Simulation summary

With HSE06@PBE, we obtain for a nanosheet of Sb2Te3 (antimony tritelluride) (+1.6% uniaxial strain along the shortest lattice vector, other dimensions fixed) a calculated energy gap of 0.9 eV.
Calculations on a nanosheet of ordered WSe1.5Te0.5 (uniaxially strained in-plane by +3%, normal to a shortest lattice vector, remaining dimensions unchanged) with HSE06@PBE yield a calculated energy gap of 1.9 eV.
With LDA, we obtain for a sheet of BiSbSe3 a calculated energy gap of 0.6 eV.
With HSE06@PBE, we obtain for ordered Ga0.5Al0.5N (space group P3m1) (under biaxial strain of +0.5% in the (0001) plane) a calculated energy gap of 3.9 eV.
When unstrained VO2 (monoclinic M1, P21/c) is measured, the band gap is 0.6 eV. With PBEsol, we obtain for rutile vanadium(IV) oxide (uniaxial [001] strain of +1.2%) a calculated energy gap of 0.0 eV.
Calculations on Cd4SnSiO8 (space group I-4) (-0.75% uniaxial strain along [001]) with PBE yield a calculated energy gap of 0.8 eV.
Calculations on BeZnS2 (beryllium zinc sulfide) (space group P3m1) (under biaxial strain of -1.5% in the (0001) plane) with GLLB-SC yield a calculated energy gap of 4.7 eV.
With LDA, we obtain for Cd4SSe2Te (space group P3m1) (under biaxial strain of -1.5% in the (0001) plane) a calculated energy gap of 0.0 eV.
With r2SCAN, we obtain for TaMnPb2Si2 (tantalum manganese lead silicide) (space group C2/m) a calculated energy gap of 0.0 eV.
Calculations on a nanosheet of Hf2Ti2S4TeSe3 (uniaxially strained by +1.5% along a shortest lattice vector) with LDA (remark: doubtful: the gap is so narrow that the bands may be crossed or inverted) yield a calculated energy gap of 0.1 eV.
Measurements on Si0.5Ge0.5 (alloy, amorphous) find an optical gap of 1.45 eV (film, hydrogenated a-Si,Ge:H, about 50 at.% Ge, glow discharge, Tauc plot). With PBE, we obtain for ordered Si0.5Ge0.5 (space group Cm) a calculated energy gap of 0.5 eV.
With r2SCAN, we obtain for Cd4SSeTe2 (space group P3m1) a calculated energy gap of 0.5 eV.
Calculations on WMo3S8 (space group Imm2) (-2% biaxial strain in the (010) plane) with PBE+D3(BJ) yield a calculated energy gap of 0.8 eV.
With HSE06@PBE, we obtain for GaAl5Sb3As3 (space group Pm) a calculated energy gap of 1.2 eV.
Calculations on Hf2Ti2VSi3 (hafnium titanium vanadium silicide) (space group Pm) (under biaxial strain of +1.5% in the (010) plane) with PBE yield a calculated energy gap of 0.0 eV.
When ZnSnO3 (phase not stated) is measured, the band gap is 3.5 eV (1e+20 carriers per cm³). With mBJ, we obtain for ZnSnO3 (space group C2/m) a calculated energy gap of 3.3 eV.
In experiments on LiBi (P4/mmm) at ambient pressure, the band gap is 0 eV (a metal, no gap). Calculations on α-LiBi (under 2 GPa pressure) with PBE yield a calculated energy gap of 0.0 eV.
With optB88-vdW, we obtain for MgMnZnN3 (magnesium manganese zinc nitride) (space group Cc) (ferromagnetic) a calculated energy gap of 0.0 eV.
Experiment gives unstrained ZrO2 (tetragonal, P42/nmc) a band gap of 5.8 eV. With HSE06@PBE, we obtain for ZrO2 (space group P42/nmc) (-1% biaxial strain in the (001) plane) a calculated energy gap of 6.2 eV.
Measurements on unstrained LaAlO3 (R-3c) find a band gap of 5.6 eV (single crystal, optical measurement). With LDA, we obtain for cubic LaAlO3 (space group Pm-3m) (+2.25% biaxial strain in the (001) plane, other dimensions held) a calculated energy gap of 3.2 eV.
Calculations on Fe3GaO6 (iron gallium oxide) (space group R3) (under biaxial strain of -1% in the (0001) plane) with PBEsol yield a calculated energy gap of 0.7 eV.
As measured, CaTiO3 (Pnma) has a band gap of 3.6 eV (approximate). Calculations on cubic CaTiO3 (space group Pm-3m) with PBEsol yield a calculated energy gap of 1.8 eV.
With LAK, we obtain for GeSi2N4 (space group P21/m) a calculated energy gap of 4.4 eV.
Calculations on LaY5O9 (lanthanum yttrium oxide) (space group Cm) (under biaxial strain of +1.6% in the (001) plane) with r2SCAN yield a calculated energy gap of 4.4 eV.
Experiment gives unstrained C (graphite, P63/mmc) a band gap of 0.0 eV (0 K). Calculations on graphite (carbon) (space group P6_3/mmc) (under biaxial strain of -0.5% in the (0001) plane) with HSE06 yield a calculated energy gap of 0.0 eV.
Calculations on ordered In0.5Ga0.5Se (space group P-6m2) with PBE+SOC yield a calculated energy gap of 0.4 eV.
With HSE06, we obtain for RbLiBa2Cl6 (rubidium lithium barium chloride) (space group P4/mmm) (under 3 GPa pressure) a calculated energy gap of 5.0 eV.
With LDA (VWN), we obtain for a nanosheet of GeSc2SeTe3 (remark: doubtful: the gap is so narrow that the bands may be crossed or inverted) a calculated energy gap of 0.0 eV.
Calculations on AgHg intermetallic (space group P2_13) with rev-vdW-DF2 yield a calculated energy gap of 0.0 eV.
Experimentally, unstrained TiO2 (rutile, P42/mnm) has a band gap of 3.0 eV (bulk). With GW (G0W0@PBEsol), we obtain for rutile (titania) ((001) plane strained biaxially by +2.4%, remaining dimensions unchanged) a calculated energy gap of 3.2 eV.
Calculations on NaBr2F (space group P4/mmm) (under 0.5 GPa pressure) with PBE yield a calculated energy gap of 0.5 eV.
With PBEsol, we obtain for Ag2H6SeSO10 (space group P1) (remark: doubtful) a calculated energy gap of 1.6 eV.